Simulation summary

Fe2O3 in C2/m
functional: r²SCAN+U
volume per atom: 11.1 Å³ per atom
experimental value: Fe2O3 (R-3c): volume = 10.04 Å³/atom (diffraction)

orthorhombic NiPbO₂ in Imma, #74
functional: r²SCAN
volume per atom: 13.3 Å³ per atom

monoclinic gallium monotelluride in C2/m, #12
functional: HSE
calculated minimum direct energy gap: 1.86 eV
calculated band gap including spin-orbit coupling: 1.79 eV
experimental value: band gap = 1.66 eV (298 K), band gap = 1.8 eV (layered, 0 K)

tetragonal Sn₂RuEr₂SiTe in P4/nmm, #129
functional: r²SCAN, with faces that a learned potential relaxed and DFT didn't
nanoparticle formation energy ΔEf at a size of 5 nm, using slab models relaxed only with a machine-learned interatomic potential: -0.682 eV per atom

GeSi2O6 in C2
functional: r²SCAN+rVV10
E_form: -2.62 eV per atom

monoclinic ReScCu₄Cs₂Te₄Se₄ in C2, #5
functional: r²SCAN
volume per atom: 33.2 Å³ per atom

triclinic MnLi₃K₂O₄ in P-1, #2
functional: r²SCAN+U
ρ: 2.72 g/cm3

triclinic FeKGe₃O₈ in P-1, #2
functional: r²SCAN+U
ρ: 3.51 g/cm3
energy relative to competing phases: 41 meV per atom

Ca6RuO8 in Fm-3m
functional: r²SCAN
largest atomic magnetic moment: 1.18 μ_B
magnetization: 0.00 T

Zr5Ir3Au7 in I4mm
functional: r²SCAN
E_form: -0.67 eV per atom

Mg2ThS4 in Pnma
functional: the study of doping limits (r²SCAN, against HSE06's band edges)
Fermi-level limit for hole doping, measured upward from the top of the valence band: 0.23 eV
n-type doping limit below the conduction band minimum: -0.64 eV
higher of the two doping limits, each measured into the gap from its band edge: 0.23 eV

tetragonal TlSe₂(112) surface in I4/mcm, #140
functional: r²SCAN
E_surf: 0.14 J/m2

Ta48MnSi15 in P1
functional: r²SCAN
remark: the magnetic order is undecided
net spin moment: 0.03 μB per atom

tetragonal W₂SrBaO₈ in I-4, #82
functional: r²SCAN
self-trapping energy EST for electrons: 1.01 eV
separation between the self-trapped electron level and the bottom of the conduction band: 2.27 eV
E_CBM − E_level for an electron self-trapped on tungsten: 2.27 eV

CsZr18Se4S12 in Cmm2, (001) surface
functional: r²SCAN
E_surf: 0.25 J/m2

orthorhombic barium ferrate(VI) in Pnma, #62
functional: r²SCAN+rVV10
net spin moment: 0.00 μB per atom

CaC3H3Br2 in P-3
functional: r²SCAN
net spin moment: 0.00 μB per atom

Y2Ac3Al3O12 in Ia-3d
functional: r²SCAN
net spin moment: 0.00 μB per atom

hexagonal Ir₃Zr₃SiP₂ in P-62m, #189
functional: GGA-PBEsol
ρ: 11.35 g/cm3
density of states at the Fermi level: 0.80 per eV per atom

hexagonal CsSb₄O₆I in P6/mmm, #191
functional: r²SCAN
volume per atom: 24.2 Å³ per atom

orthorhombic Cu₂KSiS₄ in Pbcm, #57
functional: HSE
calculated minimum direct energy gap: 1.16 eV

monoclinic Ga₂Cu₉Pt₂IrNi₂ in P2/m, #10
functional: r²SCAN+rVV10
net spin moment: 0.00 μB per atom

Y2CuAl3 in P63/mmc, (10-11) surface
functional: r²SCAN
E_surf: 1.39 J/m2

Gd2GaHf3N3 in C2/m
functional: r²SCAN
remark: the magnetic order is undecided
largest atomic magnetic moment: 6.99 μ_B
magnetization: 0.00 T
absolute DOS spin polarization at EF: 0.00 %
E(lowest non-FM order) − E(FM): -9.7 meV per magnetic atom

monoclinic PdAgF₄ in C2/m, #12
functional: r²SCAN
K0: 64 GPa

cubic triiron silicide in Pm-3m, #221
functional: r²SCAN
average formation energy E_f for a vacancy set: 1.64 eV

ScZr4ZnSb2 in I4/mcm
functional: r²SCAN+rVV10
net spin moment: 0.00 μB per atom

cubic Sn₂Pd(111) surface in Fm-3m, #225, slab: large
functional: RPBE
C adsorption energy (RPBE): 4.43 eV
RPBE adsorption energy of CH₃: 0.90 eV
E_ads(C) − E_ads(CH₃) (RPBE): 3.53 eV

tetragonal thallous fluoride in P4/nmm, #129
functional: r²SCAN
ρ: 7.90 g/cm3
energy relative to competing phases: 9 meV per atom
atomization energy per atom: 3.34 eV per atom
experimental value: TlF (Pbcm): cohesive energy = 582 kJ/mol (heats of formation); TlF (α): density = 8.36 g/cm³

TaMoTe2S2 in P-3m1
functional: optB86b-vdW
E_form: -0.67 eV per atom

monoclinic WNiTe₄ in P2₁/m, #11
functional: r²SCAN+rVV10
area-weighted mean surface energy from the Wulff construction: 0.35 J/m2
largest {hkl} Wulff area fraction: 58 %
flatness of the equilibrium crystal habit: 3.21
Wulff shape elongation: 1
equilibrium morphology sphericity: 0.74
E_form (5 nm NP): -0.033 eV per atom

orthorhombic IrMnO₄ in Cmmm, #65
functional: r²SCAN
ρ: 8.56 g/cm3
energy relative to competing phases: 35 meV per atom
atomization energy per atom: 5.06 eV per atom
density of states at the Fermi level: 0.26 per eV per atom